Ca(OH)2 (Pca21)
functional: r²SCAN+rVV10
mean atomic volume: 9 Å³ per atom
measured: Ca(OH)2 (P-3m1): volume = 10.96 Å³/atom (diffraction)